DFT results

1. monoclinic ordered Zr₀.₅Ti₀.₅O₂ in Cm, #8, +2.4% biaxial strain in the (010) plane: rigid-ion Morse (force field) ΔE vs. the undeformed cell 16.66 meV atom⁻¹, mean in-plane stress (negative in compression) 7.699 GPa
2. monoclinic TaNb₂AsO₁₀ in Pm, #6, at 8 GPa: r²SCAN average volume per atom 13 Å³/atom
3. MgCdTi2O6 in R3, +2.4% uniaxial strain along [1-100]: GLLB-SC computed smallest direct gap 5.353 eV
4. monoclinic ordered CdSn₀.₅Si₀.₅N₂ in Pc, #7, +4.5% shear strain between [010] and [001]: PBE mh* (harmonic average over directions) 0.404 m0, ΔE vs. the undeformed cell 6.267 meV atom⁻¹, shear stress 3.173 GPa
5. orthorhombic Sn₃PbSeS₃ in Immm, #71: PBEsol polycrystalline transverse sound velocity 2.267 km/s, ΘD (elastic) 257.5 K
6. cubic perovskite BaMoO3 in Pm-3m, at 15 GPa: r²SCAN min. optical phonon freq. at Γ (imag. as negative) 165.9 cm⁻¹
7. monoclinic ordered CdBiS₂I₀.₅Br₀.₅ in Cm, #8, +3.6% biaxial strain in the (001) plane: optB88-vdW CBM effective mass 0.33 m0
8. cubic Zr₃Ni₃Sb₄ in I4̄3d, #220, at 5 GPa: PET-OMAD-S (machine-learned potential) (remark: without LO-TO splitting) highest-frequency Γ mode without LO–TO splitting 297 cm⁻¹
9. BiScO3 in R3c: PBEsol average volume per atom 14 Å³/atom [measured: BiScO3 (C2): volume = 13.73 Å³/atom (diffraction)]
10. rhombohedral ordered In₀.₅Al₀.₅P₀.₅As₀.₅ in R3m, #160, +2.25% shear strain between [1-100] and [0001]: PBE average nearest-neighbour interatomic distance 2.496 Å, shortest center-to-vertex distance in the P coordination polyhedron 2.470 Å, longest P–neighbour distance in the first coordination sphere 2.580 Å
11. A15 Zr₃Sn: SevenNet-0 (machine-learned potential) (remark: without LO-TO splitting) highest-frequency Γ mode without LO–TO splitting 171 cm⁻¹
12. cubic BaSrNiWO₆ in F4̄3m, #216, +1.6% uniaxial strain along [001]: PET-OMat-S (machine-learned potential) average volume per atom 13 Å³/atom
13. tetragonal ordered Ba₀.₅Ca₀.₅TiO₃ in P4/mmm, #123, at 8 GPa: r²SCAN (remark: doubtful) mh* (harmonic average over directions) 1.182 m0
14. trigonal CaZn₅O₆ in P3m1, #156: revPBE+D3(BJ) CBM effective mass 0.22 m0
15. trigonal ordered HfS₀.₅Se₁.₅ in P3m1, #156: rev-vdW-DF2 average volume per atom 24 Å³/atom
16. tetragonal BaPbZr₂O₆ in I4mm, #107: PBEsol CBM effective mass 0.57 m0